cubic Mo2MgO4 (Fd-3m), at 12 GPa
functional: MS-PBEl
volume per atom: 11 Å³/atom

Ta3Ga4 (Immm)
functional: r2SCAN+SOC
volume per atom: 16 Å³/atom

cubic Sr4NaB3N6 (Im-3m)
functional: PET-OMat-S (machine-learned potential)
volume per atom: 16 Å³/atom
expt.: volume 15.48 Å³/atom (diffraction)

La2Rh3Ge (R-3m), -4.5% biaxial strain in the (0001) plane
functional: r2SCAN
volume per atom: 18 Å³/atom

rhombohedral Ga3In4Sb7 (R3m)
functional: r2SCAN
volume per atom: 32 Å³/atom

trigonal Al3GaN3Sb (P3m1)
functional: r2SCAN+rVV10
volume per atom: 14 Å³/atom

trigonal Al3Ru (P-3m1)
functional: r2SCAN
volume per atom: 15 Å³/atom

Ca2YS3 (P-3m1), -3% uniaxial strain along [0001]
functional: LDA
volume per atom: 21 Å³/atom